Q: What does PET-OMat-S (machine-learned potential) give for Ag5In4Sn (Cm, no. 8) (remark: doubtful: it relaxed to a cell whose proportions differ from the given one's by over 8%)?
A: The volume per atom is 22.4 Å³/atom.

Measurements on CdSe (P63mc) find a volume of 28.05 Å³/atom (diffraction).
Task: estimate the PET-OMAD-S+D3(BJ) (machine-learned potential) result for CdSe (cadmium selenide) (P3_221, no. 154) (remark: doubtful).
Answer: volume per atom 21.5 Å³/atom

In the lab, AlCu (C2/m) shows a volume of 14.03 Å³/atom (diffraction).
Q: What does PET-OMAD-S (machine-learned potential) give for AlCu (P4/mmm, no. 123)?
A: The volume per atom is 13.0 Å³/atom.

Q: What does PET-OMAD-S (machine-learned potential) give for ScInN2 (C2/m)?
A: The volume per atom is 11.9 Å³/atom.

Task: estimate the r²SCAN result for Li2PdH4 (I4/mmm, no. 139) (+1.5% biaxial strain parallel to (001)).
Answer: volume per atom 9.7 Å³/atom

Task: estimate the LDA result for CuIn4GaS8 (F-43m, no. 216) (-1% biaxial strain parallel to (111)).
Answer: volume per atom 20.2 Å³/atom

Q: What does SCAN give for ZrCu2Cd (Fm-3m)?
A: The volume per atom is 15.8 Å³/atom.

When unstrained TiO2 (P42/mnm) is measured, the volume is 10.38 Å³/atom (diffraction).
Q: What does GFN1-xTB (tight binding) give for TiO2-II (Pbcn) (+0.5% biaxial strain in the (010) plane)?
A: The volume per atom is 9.2 Å³/atom.

Task: estimate the PBE result for CoNiGe4 (P4/nmm, no. 129).
Answer: volume per atom 15.5 Å³/atom

Task: estimate the PBE result for HfTi3TaN5 (R3m).
Answer: volume per atom 10.3 Å³/atom

Q: What does MACE-MPA-0 (machine-learned potential) give for FePd2PtNi4 (P4mm, no. 99)?
A: The volume per atom is 12.9 Å³/atom.

Experimentally, unstrained MnCO3 (R-3c) has a volume of 10.29 Å³/atom (295 K, diffraction).
Q: What does MACE-MPA-0 (machine-learned potential) give for rhodochrosite (MnCO3) (R-3c) (+2% biaxial strain in the (10-10) plane)?
A: The volume per atom is 11.2 Å³/atom.

As measured, GaP (F-43m) has a volume of 20.24 Å³/atom (diffraction).
Task: estimate the LDA result for zinc-blende GaP (F-43m).
Answer: volume per atom 19.7 Å³/atom

Task: estimate the EAM (force field) result for CoNi4Cu5 (P-6m2, no. 187) (-1.5% biaxial strain parallel to (0001)).
Answer: volume per atom 11.2 Å³/atom

Task: estimate the PET-MAD-S 1.6 (machine-learned potential) result for Ta2MoGa (Fm-3m).
Answer: volume per atom 16.3 Å³/atom

When unstrained GaNbO4 (C2) is measured, the volume is 12.59 Å³/atom (diffraction).
Q: What does PET-OMat-S (machine-learned potential) give for GaNbO4 (C2/m) (+1.5% biaxial strain in the (010) plane)?
A: The volume per atom is 13.3 Å³/atom.

Task: estimate the LAK result for ordered Ba0.5Sr0.5WO4 (I-4, no. 82) (+2.25% biaxial strain parallel to (001)).
Answer: volume per atom 16.5 Å³/atom

In the lab, ZnTe (F-43m) shows a volume of 28.08 Å³/atom (diffraction).
Q: What does PBE give for ZnTe (zinc telluride) (F-43m, no. 216)?
A: The volume per atom is 29.5 Å³/atom.

Q: What does PBE give for IrMnCoSi (F-43m)?
A: The volume per atom is 12.6 Å³/atom.

Task: estimate the PET-OMat-S (machine-learned potential) result for Fe3Ni2 (P4/mmm, no. 123) (+0.75% biaxial strain parallel to (100)).
Answer: volume per atom 11.4 Å³/atom

Q: What does PBE give for TiCo2Pd (P4mm, no. 99)?
A: The volume per atom is 13.3 Å³/atom.

As measured, InAs (F-43m) has a volume of 27.79 Å³/atom (diffraction).
Task: estimate the r2SCAN+rVV10 result for wurtzite indium arsenide.
Answer: volume per atom 28.2 Å³/atom

Experimentally, KO4Cl (F-43m) at ambient pressure has a volume of 17.37 Å³/atom (diffraction).
Q: What does PBE+D3 give for KO4Cl (F-43m, no. 216) (at p = 3 GPa)?
A: The volume per atom is 16.1 Å³/atom.

Experiment gives unstrained CrSi2 (P6422) a volume of 12.02 Å³/atom (diffraction).
Task: estimate the PBEsol result for hexagonal chromium disilicide (-0.75% biaxial strain parallel to (0001)).
Answer: volume per atom 11.5 Å³/atom

Task: estimate the MACE-MPA-0 (machine-learned potential) result for La2BiAlO6 (P4/mmm, no. 123).
Answer: volume per atom 14.0 Å³/atom

Task: estimate the SevenNet-l3i5 (machine-learned potential) result for ordered Zr0.25Ti0.75Si0.5Ge0.5 (Pm, no. 6).
Answer: volume per atom 16.4 Å³/atom

Task: estimate the PBEsol result for Ru3Ir5 (Amm2).
Answer: volume per atom 13.8 Å³/atom

Q: What does PBE+D3(BJ) give for ordered AlSe0.5S0.5 (P-3m1, no. 164)?
A: The volume per atom is 23.0 Å³/atom.

Q: What does PBE give for HfV3Si8 (Amm2, no. 38) (uniaxial strain ∥ [001]: +1.5%)?
A: The volume per atom is 14.1 Å³/atom.

Experiment gives SiC (P3m1) a volume of 10.35 Å³/atom (diffraction).
Task: estimate the GFN1-xTB (tight binding) result for 15R-silicon carbide (R3m, no. 160).
Answer: volume per atom 11.3 Å³/atom

Task: estimate the PET-OMAD-S (machine-learned potential) result for YNi4B (P6/mmm, no. 191) (uniaxial strain ∥ [11-20]: +3%).
Answer: volume per atom 12.1 Å³/atom

Q: What does PBEsol give for Co3NiSi4 (R3, no. 146) (at p = 4 GPa)?
A: The volume per atom is 10.5 Å³/atom.